[DFT-PBEsol] InGa2P2Sb (space group Imm2): mean atomic volume = 24 Å^3/atom
[rMS-RPBEl] Ga3AlPN2As (space group Pm): mean atomic volume = 16 Å^3/atom
[SevenNet-l3i5+D3(BJ) (machine-learned potential)] SrB2SnS6 (space group P-1): mean atomic volume = 22 Å^3/atom
[r²SCAN+D3(BJ)] Cu2ZrS3 (space group P21/m): mean atomic volume = 19 Å^3/atom
[DFT-PBEsol] TlInTiF6 (space group Cm): mean atomic volume = 16 Å^3/atom
[PET-OMat-S (machine-learned potential)] inverse Heusler Mn2CoGa (space group F-43m): mean atomic volume = 12 Å^3/atom
[DFT-r2SCAN] In2Al3Sb5 (space group I-4m2): mean atomic volume = 32 Å^3/atom
[MACE-MPA-0 (machine-learned potential)] IrSn (space group Cmcm): mean atomic volume = 20 Å^3/atom [experiment: IrSn (P63/mmc): volume = 19.05 Å³/atom (diffraction)]
[DFT-r2SCAN] Ga3Al2As5 (space group I-4m2): mean atomic volume = 23 Å^3/atom
[rVV10] Bi2In3SbTe9 (space group Cm): mean atomic volume = 34 Å^3/atom
[DFT-r2SCAN] Sc2RhZn (space group P4/mmm): mean atomic volume = 18 Å^3/atom
[WC] Mg3SnSSe3 (space group Cm): mean atomic volume = 22 Å^3/atom
[DFT-r2SCAN] Co3Zn (space group P-6m2): mean atomic volume = 11 Å^3/atom
[DFT-r2SCAN] Hg2Zn3Se3Te2 (space group Cm): mean atomic volume = 27 Å^3/atom
[DFT-r2SCAN] Hf6In2N (space group Fm-3m): mean atomic volume = 19 Å^3/atom
[SevenNet-l3i5 (machine-learned potential)] SrGeS3 (space group Pm-3m): mean atomic volume = 23 Å^3/atom